Calculated properties

compound & space group & case & functional & remark & result & measured \\
\hline
BaRhTeO$_6$ & - & thin film exposing the (11-20) face, thickness ≈ 8 Å, indices referred to the ordered cell & r2SCAN meta-GGA & - & theoretical band gap 0.00 eV & - \\
Al$_2$TaNbO$_8$ & C2 & neutral antisite tantalum on the aluminum sublattice (site 2 of 2), 24-site supercell & r2SCAN meta-GGA & - & mean outward shift of the defect site's first shell of neighbours 0.079 Å; largest shift of a host atom 0.125 Å & - \\
TeSO$_4$ & Cc & neutral oxygen monovacancy (site 4 of 4), 24-atom host supercell, chemical potentials taken from the elemental phases & r2SCAN+rVV10 & doubtful: it includes the strain energy of another functional's geometry & formation energy 2.79 eV & - \\
ordered GaAs$_{0.375}$Sb$_{0.625}$ & P1 & neutral gallium monovacancy (site 6 of 8), 32-atom host supercell, chemical potentials taken from the elemental phases & r2SCAN meta-GGA & - & formation energy 2.72 eV & - \\
Ba2PtAl2 & R-3m & - & DFT (PBEsol) & without LO-TO splitting & highest zone-center phonon 338 cm-1 & - \\
AlGaSeSTe & Cc & - & mBJ & - & onset of strong absorption (10 per μm) 3.237 eV; reflectance at 589 nm 19.08 %; refractive index at 589 nm 2.551; extinction coefficient at 589 nm 0.000; refractive index at 193 nm 2.161; extinction coefficient at 193 nm 1.889 & - \\
silicon(IV) sulfide & Pna2$_1$ & - & DFT (PBEsol) & - & volume 21.5 Å³/atom & SiS2 (I-42d): volume = 21.34 Å³/atom (diffraction) \\
Zr$_2$W$_2$C$_3$ & R-3m & molybdenum on the tungsten site, 1 out of 8 & PBEsol+DMFT & - & largest lasting moment of a d shell in the paramagnet 0.085 μB; largest instantaneous moment of a d shell 1.749 μB & - \\
RhNiCu4 & P4/mmm & - & DFT (PBEsol) & - & lattice constant a 2.566 Å; lattice constant c 10.58 Å; density 9.912 g/cm³; mean distance to the nearest neighbour 2.496 Å; shortest distance between two atoms 2.462 Å & - \\
CsZnAs & C2/m & (010) slab, thickness t = 8.3 Å & TM & - & electron affinity 1.60 eV & - \\
Sc$_2$ZnO$_4$ & R3m & sulfur on the oxygen site (site 2 of 4), 1 out of 16 & HSE06 hybrid DFT & doubtful: it includes the strain energy of another functional's geometry & substitution energy 3.62 eV & - \\
Ga7Al3 & C2/m & (100) surface, 22.2 Å film & rev-vdW-DF2 & doubtful: it includes the strain energy of another functional's geometry & surface energy 0.78 J/m2 & - \\